barium hydride bromide [P4/nmm], using the BaFBr cell parameters by TPSS => calculated electronic band gap 3.47 eV
Sc2AlN3 [P-3m1], uniaxially strained by -1.6% along [0001] by r2SCAN => ΔE vs. the undeformed cell 4.112 meV atom⁻¹, uniaxial tensile stress (negative in compression) -7.601 GPa
Ga2BP3 [P3m1] by r2SCAN => reciprocal of the direction-averaged inverse hole effective mass 0.243 mₑ, polycrystalline shear modulus in the Voigt-Reuss-Hill approximation 66.85 GPa, Young's modulus (Voigt–Reuss–Hill average) 165.2 GPa, elastic stiffness coefficient c11 186.6 GPa, elastic stiffness coefficient c12 58.12 GPa
Ce2Al2GeSi [Imm2], -1% uniaxial strain along [001] by MACE-MPA-0 (machine-learned potential) => ΔE vs. the undeformed cell 0.962 meV atom⁻¹, uniaxial tensile stress (negative in compression) -1.413 GPa
InGa2Al2As5 [I-4m2], +1% biaxial strain in the (001) plane by PBEsol => cell volume per atom 24.1 Å3/atom
Ca3AsSb [Pm-3m], uniaxially strained by -2.4% along [110] by PBEsol => crystal density 3.333 g cm⁻³, mean distance to the closest neighbouring atom 2.910 angstrom, shortest center-to-vertex distance in the Sb coordination polyhedron 3.743 angstrom, first-shell Sb bond distance (max.) 3.886 angstrom, mean transverse strain ε_trans 0.694 %
Pr2CoZrO6 [Fm-3m] by PBE => enthalpy of formation -2.68 eV atom⁻¹
CaAs2O6 [P-31m] by PBE => polycrystalline shear modulus in the Voigt-Reuss-Hill approximation 63.36 GPa, Young's modulus (Voigt–Reuss–Hill average) 160.8 GPa, elastic stiffness coefficient c11 285.1 GPa, elastic stiffness coefficient c12 109.6 GPa, elastic stiffness coefficient c13 50.44 GPa
fluorite magnesium fluoride [Fm-3m] by PBE => softest optical mode frequency at q = 0 (negative if unstable) 221.5 1/cm
SnGeSb4Te8 [C2/m] by MACE-MPA-0 (machine-learned potential) => softest optical mode frequency at q = 0 (negative if unstable) 19.48 1/cm
Co3PO4F3 [R3] by PBE+U => lattice parameter a 12.01 angstrom, c 4.036 angstrom
zinc-blende aluminium phosphide, +3% [001] uniaxial strain, lateral dimensions fixed by LAK => ΔE vs. the undeformed cell 8.168 meV atom⁻¹, uniaxial tensile stress (negative in compression) 4.182 GPa
Ti3Fe6Sn2C [P-3m1] by r2SCAN => DOS near E_F (about ±0.4 eV) 0.343 states/eV per atom
Al3GaSb4 [P-43m], (001) biaxial strain, ε = +2% by PBEsol => cell volume per atom 29.6 Å3/atom
BaAu2 [P6/mmm] by r2SCAN => cell volume per atom 28.2 Å3/atom; vs observed: volume = 27.44 Å³/atom (diffraction)
Cs5AgTe3 [P-62m] by PBE => cell volume per atom 56.7 Å3/atom
Hf2Ti3C5 [R-3m] by PET-MAD-S 1.6 (machine-learned potential) => softest optical mode frequency at q = 0 (negative if unstable) 100.5 1/cm
MgHf2Nb [Pmm2] by PBE => crystal density 9.351 g cm⁻³, mean distance to the closest neighbouring atom 3.016 angstrom, lattice parameter a 3.037 angstrom, b-axis length 4.979 angstrom, c 5.569 angstrom, mean distance d_avg of the 12 nearest atoms from the Mg site 3.120 angstrom
Al4AsN3 [P-43m] by PET-OMAD-S (machine-learned potential) => cell volume per atom 13.1 Å3/atom
InCu7O4 [C2/m], (001) biaxial strain, ε = +0.75% by MACE-MPA-0 (machine-learned potential) => ΔE vs. the undeformed cell 0.228 meV atom⁻¹, mean biaxial stress (tension positive) 0.335 GPa
tetrataenite (NiFe), (001) biaxial strain, ε = +1% by EAM (force field) => cell volume per atom 10.4 Å3/atom; vs observed: unstrained NiFe (P4/mmm): volume = 11.49 Å³/atom (diffraction)
Ti4Ru5Ni [P4/mmm] by PBE => magnetization M 0.14 μB/atom
NbSeTe, 2D slab, isotropic in-plane strain of +1% by PBEsol => mean distance to the closest neighbouring atom 2.645 angstrom, thickness t measured between outermost atomic centres 3.852 angstrom, shortest center-to-vertex distance in the Nb coordination polyhedron 2.570 angstrom, first-shell Nb bond distance (max.) 2.810 angstrom
Pb2TiTaO6 [P4/mmm], +1% [100] uniaxial strain, lateral dimensions fixed by PBEsol => DOS near E_F (about ±0.2 eV) 0.296 states/eV per atom, spin polarization P close to the Fermi level 17.23 %, ΔE vs. the undeformed cell 1.145 meV atom⁻¹, uniaxial tensile stress (negative in compression) 3.364 GPa
W2Ru2GeSi7 [Pm] by MACE-MPA-0 (machine-learned potential) (remark: without LO-TO splitting) => highest Γ-point phonon frequency 356 1/cm
Ti2Nb2CN3 [Pmmm] by PBEsol => cell volume per atom 10.1 Å3/atom
CsRbFe4As4 [C2/m], ferromagnetic (110) planes stacked antiferromagnetically by SCAN => magnetization M 0.00 μB/atom
scandium niobate [P-4m2] by PBE => lattice parameter a 3.511 angstrom, c 5.253 angstrom, crystal density 5.176 g cm⁻³, mean distance to the closest neighbouring atom 2.011 angstrom, shortest center-to-vertex distance in the Sc coordination polyhedron 2.051 angstrom, first-shell Sc bond distance (max.) 2.051 angstrom
Cd3HgZnSe5 [Cm] by PBEsol => cell volume per atom 27.0 Å3/atom
Li4Br3Cl [Pm-3m], sheared by +1.12% between the [001] and [110] axes by PBE => ΔE vs. the undeformed cell 0.157 meV atom⁻¹, τ 0.225 GPa
SC16 gallium(III) arsenide by PBE0 (remark: doubtful: the k-mesh, or the interpolation on it, may be too coarse) => calculated electronic band gap 0.60 eV; vs observed: GaAs (cubic, F-43m): band gap = 1.42 eV (direct)
ZnSc2Se4 [I-42m], using the ZnIn2Se4 cell parameters by PBE => mean distance to the closest neighbouring atom 2.519 angstrom, mean distance d_avg of the 4 nearest atoms from the Sc site 2.581 angstrom